Calculated properties

1. Zn₂Na₂O₃ in #96, +2% biaxial strain in the (100) plane, other dimensions held: PBEsol harmonic mean of the directional hole effective masses 0.861 m₀, elastic strain energy 4.958 meV atom⁻¹, ⟨σ∥⟩ (tension positive) 3.230 GPa
2. RuNb₂ZrSi₄ in #6: PBEsol E_f -0.64 eV atom⁻¹
3. Ga₃P₂As in #156: MS2 (remark: doubtful: it includes the strain energy of another functional's geometry) E_f -0.38 eV atom⁻¹
4. Al₅AuS₈ in #216: AM05 atomic volume 18.5 Å3/atom
5. ZrHfGe₂O₈ in #119, -4.5% biaxial strain in the (001) plane: PBE0@PBE calculated energy gap 6.92 eV
6. FePd in #221: BLYP (remark: not the ground state) net magnetization 1.72 Bohr magnetons per atom [expt.: FePd (alloy, Fm-3m): saturation moment per atom 1.685 μB (magnetic induction)]
7. Au₂NaCs in #123: PET-OMat-S (machine-learned potential) frequency of the lowest Γ-point optical mode (negative values denote imaginary frequencies) 36.33 1/cm
8. B2 RhZr: CHGNet 0.3.0 (machine-learned potential) atomic volume 18.1 Å3/atom [expt.: volume 17.24 Å³/atom (diffraction)]
9. SnGe₂C in #156: LDA atomic volume 17.7 Å3/atom
10. CuRuTi₂ in #123: MACE-MPA-0 (machine-learned potential) (remark: without LO-TO splitting) maximum zone-center phonon frequency (no LO-TO splitting) 271 1/cm
11. MoW in #67: PBEsol maximum distance from W to its first-shell neighbors 2.734 Å
12. SnCd2F6 in Cmcm: r2SCAN+rVV10 calculated energy gap 2.56 eV